First-principles data

Na2HgSiSeTe3 (space group Cm, monoclinic) was studied in HSE06 (remark: doubtful), where its hole effective mass m_h* harmonically averaged over directions equals 0.713 m0.

Within PBEsol, Rb2NaLiS2 (space group P-4m2, tetragonal) (on the lattice of K2NaLiS2) is found to have a calculated E_g of 2.93 eV.

hafnium dioxide (HfO2) (space group P42/nmc, tetragonal) (-3.6% biaxial strain in the (001) plane, other dimensions held) was studied in HSE06, where its calculated E_g equals 6.29 eV. When unstrained HfO2 (phase not stated) is measured, the band gap is 5.65 eV (indirect).

Within r2SCAN-L, Hf3RuCd2 (space group P4/mmm, tetragonal) is found to have a density of states within about 0.2 eV of the Fermi energy of 0.687 states/eV per atom.

Within PET-OMAD-S (machine-learned potential), Mg3Zn2O5 (space group R-3m, rhombohedral) (at 4 GPa) is found to have a volume of 9.3 Å^3/atom.

Within PET-MAD-S 1.6 (machine-learned potential), YScV2O8 (space group I-4) (+0.75% biaxial strain in the (001) plane) is found to have a volume of 11.2 Å^3/atom.

Sc2ZrIn (space group P4/mmm, tetragonal) (-1% biaxial strain in the (001) plane) was studied in HSE06, where its calculated E_g equals 0.00 eV.

Within PBEsol, Cu3VS3Se (space group R3m, rhombohedral) is found to have a θ_D from elastic constants of 305.4 K.

Within PET-MAD-S 1.6 (machine-learned potential), YScCuAg (space group P4mm, tetragonal) is found to have an elastic stiffness c44 of 34.33 GPa, a Poisson's ratio (Hill) of 0.307, an isotropic aggregate V_P of 4.303 km s⁻¹, a transverse sound velocity v_t of the polycrystalline aggregate of 2.272 km s⁻¹ and a θ_D from elastic constants of 276.9 K.

Within PBEsol, MnRh2Al3 (space group P4/mmm, tetragonal) (-1.5% biaxial strain in the (001) plane) is found to have a density of states within about 0.2 eV of the Fermi energy of 0.470 states/eV per atom, a spin polarisation in the vicinity of the Fermi level of -41.73 %, a maximum site-projected spin moment of 1.799 Bohr magnetons, an energy difference ΔE with respect to the unstrained lattice of 5.779 meV per atom and a mean in-plane stress σ_∥ (positive = tensile) of -4.838 GPa.

Within PBEsol, Cd2OS (space group P3m1, trigonal) (at 1 GPa) is found to have a calculated E_g of 0.00 eV.

Within HSE06, Ag2Zn (space group I4/mmm, tetragonal) (+2.4% biaxial strain in the (100) plane) is found to have a density of states within about 0.2 eV of the Fermi energy of 0.245 states/eV per atom, a Fermi-surface average of v_F of 13.50 10⁵ m/s and a mean in-plane stress σ_∥ (positive = tensile) of 1.087 GPa.

GaAl4As3P2 (space group R3m, rhombohedral) was studied in PET-OMAD-S (machine-learned potential), where its modulus of rigidity (Hill average) equals 37.95 GPa, its VRH-averaged elastic modulus E equals 96.91 GPa, its elastic stiffness c11 equals 131.1 GPa, its elastic stiffness c12 equals 47.11 GPa, its elastic stiffness c13 equals 38.72 GPa and its elastic stiffness c33 equals 139.4 GPa.

Mo5PtAl2 (space group P-4m2, tetragonal) was studied in SevenNet-0 (machine-learned potential), where its ΔE_f equals -0.35 eV per atom.

Zn3SSe2 (space group I-4m2, tetragonal) (+1.6% biaxial strain in the (001) plane) was studied in GW (G₀W₀@r2SCAN), where its calculated E_g equals 2.71 eV.

Within HSE06, Ti2TaNbCu8 (space group C2/m, monoclinic) (+2% biaxial strain in the (010) plane) is found to have a density of states within about 0.4 eV of the Fermi energy of 0.323 states/eV per atom, an energy difference ΔE with respect to the unstrained lattice of 10.76 meV per atom and a mean in-plane stress σ_∥ (positive = tensile) of 6.226 GPa.

Be2Mg2Se3Te (space group R3m, rhombohedral) was studied in PBEsol, where its volume equals 22.7 Å^3/atom.

LaMn2GeSi (space group I4mm, tetragonal) was studied in SevenNet-0 (machine-learned potential), where its lowest optical phonon frequency at Γ (imaginary shown as negative) equals 105.1 cm^-1.

Within HSE06, NaSnAlF6 (space group P1, triclinic) (remark: doubtful: it includes the strain energy of another functional's geometry) is found to have a ΔE_f of -3.03 eV per atom.

RbNa2CuO2 (space group I4/mmm, tetragonal) was studied in GAM (remark: doubtful: it relaxed to a cell whose proportions differ from the given one's by over 8%), where its lowest optical phonon frequency at Γ (imaginary shown as negative) equals 68.14 cm^-1.

InGa3P2Sb2 (space group Pm) (-1.5% uniaxial strain along [100]) was studied in r2SCAN, where its length of lattice vector a equals 6.705 Å, its lattice parameter b equals 4.143 Å, its unit-cell edge length c equals 7.308 Å, its ρ_calc equals 5.149 g/cc, its mean NN distance equals 2.468 Å and its smallest first-neighbour distance of phosphorus equals 2.387 Å.

Within r2SCAN, MgZn3Se4 (space group P-4m2, tetragonal) (remark: doubtful: two programs disagree under PBEsol) is found to have an optical anisotropy Δn (n_e − n_o) of -0.029.

antimony(III) fluoride (SbF3) (space group Ama2, orthorhombic) was studied in HSE06+D3, where its length of lattice vector a equals 7.069 Å, its lattice parameter b equals 7.449 Å, its ρ_calc equals 4.499 g/cc, its mean NN distance equals 1.967 Å, its smallest first-neighbour distance of fluorine equals 1.962 Å and its longest F–neighbour distance in the first coordination sphere equals 1.972 Å. Experiment gives it a = 7.26, b = 7.46, c = 4.95 Å (single crystal, single-crystal diffraction, on the paper's own axes) and a density of 4.379 g/cm³ (orthorhombic, 294 K).

Within PBEsol, B1 barium monotelluride (+1.5% biaxial strain in the (001) plane, other dimensions held) is found to have an energy difference ΔE with respect to the unstrained lattice of 4.331 meV per atom and a mean in-plane stress σ_∥ (positive = tensile) of 1.182 GPa.